Al₃BC₃ [P6₃cm] by r²SCAN, at 0 K, by one route → Psp 3.9 μC cm⁻²
Rb2W4O13 [P21/c] by r2SCAN meta-GGA → theoretical band-gap energy 2.5 eV
sodium palladium hydride (Na₂PdH₂) [I4/mmm] by r2SCAN meta-GGA → 300 K resistivity of 8-nm-wide square nanowires calculated with the r²SCAN functional 67.1 micro-ohm cm
platinum indium sulfide (Pt₂InS₃) [P3̄m1] by r2SCAN meta-GGA → crystal density 8.53 g/cm³, energy relative to competing phases 95 meV atom⁻¹, atomization energy per atom 4.30 eV/atom, density of states at the Fermi level 0.26 per eV per atom
SnI2 [Pmmn] by HSE06 hybrid DFT → theoretical minimum direct band gap 1.95 eV; vs lab value: SnI2 (layered 2H-PbI2 type (1T) monolayer, P-3m1): band gap 2.9 eV (monolayer, film, scanning tunnelling spectroscopy)
LiWN₂H₃ [P6̄m2] by vdW-DF3-opt2 → theoretical band-gap energy 1.6 eV
thallium yttrium telluride (TlYTe₂) [R3̄m] by HSE06 hybrid DFT → theoretical minimum direct band gap 1.91 eV
intermetallic K₂SrZnBi₂ [R3̄m], element: Sr by r²SCAN, harmonic → r2SCAN rms vibrational amplitude of Sr per Cartesian direction at 298 K 0.156 angstrom